Simulation summary

* Fe7Ga6 (space group R-3m, rhombohedral): r²SCAN shear modulus 46 GPa, Young's modulus E 123 GPa
* Ca2PtRhO6 (space group C2/m, monoclinic): r²SCAN shear modulus 79 GPa, Young's modulus E 206 GPa
* Cu6ZnIn (space group Pmm2, orthorhombic): r²SCAN shear modulus 39 GPa, Young's modulus E 107 GPa
* W3Re (space group Fm-3m, cubic): r²SCAN shear modulus 168 GPa, Young's modulus E 432 GPa
* D019 Fe3Ge (space group P6_3/mmc, hexagonal): r²SCAN shear modulus 57 GPa, Young's modulus E 151 GPa
* manganese(II) aluminate spinel (space group Fd-3m, cubic): r2SCAN+U+rVV10 shear modulus 84 GPa, Young's modulus E 221 GPa; vs lab value: shear modulus = 88.7 GPa (single crystal, Brillouin scattering)
* Hf3TcIn2 (space group P4/mmm, tetragonal): r²SCAN shear modulus 52 GPa, Young's modulus E 136 GPa
* HfTiInN (space group P-3m1): r2SCAN+rVV10 shear modulus 104 GPa, Young's modulus E 254 GPa
* Na2PdF5 (space group C2/m, monoclinic): r2SCAN+rVV10 shear modulus 13 GPa, Young's modulus E 36 GPa
* Mg2O(SO4) (space group C2/m, monoclinic): r²SCAN shear modulus 36 GPa, Young's modulus E 91 GPa
* Co14Al (space group P4_2/mnm, tetragonal): r²SCAN shear modulus 62 GPa, Young's modulus E 169 GPa
* BaVN2 (space group Cmce, orthorhombic): r²SCAN shear modulus 32 GPa, Young's modulus E 87 GPa
* BaCuAs2 (space group Cmcm): r2SCAN+rVV10 shear modulus 32 GPa, Young's modulus E 83 GPa
* TmNi4In (space group F-43m, cubic): r²SCAN shear modulus 64 GPa, Young's modulus E 168 GPa
* TiGe2O6 (space group P-31m, trigonal): r²SCAN shear modulus 149 GPa, Young's modulus E 372 GPa
* Ag2ZnSnSeS3 (space group Cm): r2SCAN+rVV10 shear modulus 16 GPa, Young's modulus E 45 GPa